Ta3SbSe10 (P4mm) by DFT-PBEsol → volume 42.8 Å³ per atom
GeSn (I-4m2, tetragonal), (110) plane strained biaxially by -0.5% by DFT (LDA) → volume 21.9 Å³ per atom
Ga3InSe2Te2 (P3m1, trigonal) by PET-OMat-S+D3(BJ) (machine-learned potential) → volume 28.4 Å³ per atom
Br2Fe2O5Sr3 (I4/mmm, tetragonal) by DFT-PBEsol → volume 16.2 Å³ per atom; vs lab value: volume = 16.56 Å³/atom (diffraction)
Ag2Ga2SeS3 (P1), +2.4% biaxial strain in the (001) plane by DFT-r2SCAN → volume 22.9 Å³ per atom
ε-ZrH2 (I4/mmm), at 4 GPa by PW91 → volume 9.0 Å³ per atom; vs lab value: ZrH2 (I4/mmm) at ambient pressure: volume = 9.13 Å³/atom (diffraction)
GeSiO4 (C2), -1.5% uniaxial strain along [001] by PBE+D3(BJ) → volume 15.2 Å³ per atom
CoCu5Ni4 (P-6m2, hexagonal) by EAM (force field) → volume 11.5 Å³ per atom
Bi2Te2S (R-3m), +1.2% biaxial strain in the (0001) plane by PBEsol+D3(BJ) → volume 29.7 Å³ per atom; vs lab value: unstrained Bi2Te2S (R-3m): volume = 32.29 Å³/atom (diffraction)
AuCu5Sn2 (Amm2, orthorhombic), (010) plane strained biaxially by -0.5% by PET-OMAD-S (machine-learned potential) → volume 14.7 Å³ per atom
RbLiMnO3 (Cmcm) by PBE+U → volume 13.1 Å³ per atom
Ba3O9Ti2Zr (P4mm, tetragonal), (001) plane strained biaxially by +0.75% by rigid-ion Morse (force field) → volume 13.7 Å³ per atom
wurtzite CdO by DFT-PBE → volume 17.1 Å³ per atom; vs lab value: CdO (Fm-3m): volume = 12.94 Å³/atom (diffraction)
GeMg2O6Sn (R3, rhombohedral) by rigid-ion Morse (force field) → volume 10.7 Å³ per atom
bcc Cs by rev-vdW-DF2 → volume 103.2 Å³ per atom; vs lab value: volume = 111.66 Å³/atom (78 K, diffraction)
AuScZn2 (Fm-3m, cubic) by DFT-PBE → volume 16.6 Å³ per atom
InAl2N2As (P3m1) by PET-OMat-S (machine-learned potential) → volume 15.6 Å³ per atom
SnSb7 (R3m) by r2SCAN+D3(BJ) → volume 30.2 Å³ per atom
Be5S4Te (I-4m2, tetragonal) by DFT-PBE → volume 16.0 Å³ per atom
As2MnO6 (P-31m, trigonal) by PET-OMat-S (machine-learned potential) → volume 11.0 Å³ per atom
HfIr2NiSi4 (Pm, monoclinic) by DFT-r2SCAN → volume 15.0 Å³ per atom
BaO6SrZr2 (Fm-3m, cubic), under 16 GPa by DFT-PBE → volume 13.6 Å³ per atom
BaNaNbO6Zr (F-43m, cubic) by SevenNet-0 (machine-learned potential) → volume 14.2 Å³ per atom
AlO6Sr2Ta (P4/mmm, tetragonal), uniaxial strain ∥ [100]: -0.5% by DFT-PBEsol → volume 11.9 Å³ per atom
CaO6SrZr2 (P4/mmm, tetragonal), under 3 GPa by PET-OMat-S (machine-learned potential) → volume 14.1 Å³ per atom
CSn (R-3m, rhombohedral) by DFT-PBE → volume 17.1 Å³ per atom
Hf3Si4Zr (Pmm2, orthorhombic) by DFT-PBE → volume 17.9 Å³ per atom
I2MoP2V (P-6m2, hexagonal) by rev-vdW-DF2 → volume 23.8 Å³ per atom
Hf3ZrO8 (Amm2), -0.8% biaxial strain in the (100) plane by DFT-PBEsol → volume 10.8 Å³ per atom
Fe3RuSi4 (R3, rhombohedral) by DFT-PBEsol → volume 11.3 Å³ per atom
O5SnW (Pmm2, orthorhombic), under 8 GPa by DFT-PBEsol → volume 13.4 Å³ per atom
MgO4Zn3 (R3m, rhombohedral), uniaxial strain ∥ [1-100]: +3% by PET-OMat-S (machine-learned potential) → volume 12.5 Å³ per atom